Within revTPSS, ordered InSb₀.₅P₀.₅ in #115 is found to have a cell volume per atom of 30.3 A^3/atom. Sn2GeSi in Pmm2 was studied in PET-OMAD-S (machine-learned potential), where its cell volume per atom equals 27.5 A^3/atom. ordered NaTa₀.₅Nb₀.₅O₃ in #83 was studied in GGA-PBE, where its cell volume per atom equals 12.2 A^3/atom. Within PET-MAD-S 1.6 (machine-learned potential), TiNb₂CN₂ in #44 is found to have a cell volume per atom of 10.6 A^3/atom. the titanium niobium oxide TiNbO₄ in #65 was studied in LDA, where its cell volume per atom equals 10.8 A^3/atom. As measured, Sr2PdO3 (Immm) has a volume of 15.05 Å³/atom (diffraction). Within PET-MAD-S 1.6 (machine-learned potential), the strontium palladium oxide Sr₂PdO₃ in #71 is found to have a cell volume per atom of 15.1 A^3/atom. Within r²SCAN, InAlN2 in Pmn21 is found to have a cell volume per atom of 12.7 A^3/atom. Within GGA-PBEsol, alpha-Nb₂C in #62 is found to have a cell volume per atom of 13.7 A^3/atom. Within GGA-PBEsol, Co₃Cu intermetallic in #221 is found to have a cell volume per atom of 10.8 A^3/atom. In experiments on Al2Cu (I4/mcm), the volume is 14.96 Å³/atom (diffraction). fluorite-type Al2Cu in Fm-3m was studied in PET-OMat-S (machine-learned potential), where its cell volume per atom equals 16.0 A^3/atom. In the lab, Sc2O3 (Ia-3) shows a volume of 11.89 Å³/atom (296 K, diffraction). the scandium oxide Sc₂O₃ in #167 was studied in AM05, where its cell volume per atom equals 11.6 A^3/atom. the calcium nitride CaN₂ in #139 was studied in GGA-PBE, where its cell volume per atom equals 13.0 A^3/atom.